r2SCAN+rVV10 predicts that hexagonal C1 Si1 (P6̄m2, No. 187) ((0001) in-plane biaxial strain of +2.4%) has a cell volume per atom of 14.6 Å3/atom. In experiments on unstrained C1 Si1 (R3m), the volume is 10.33 Å³/atom (diffraction).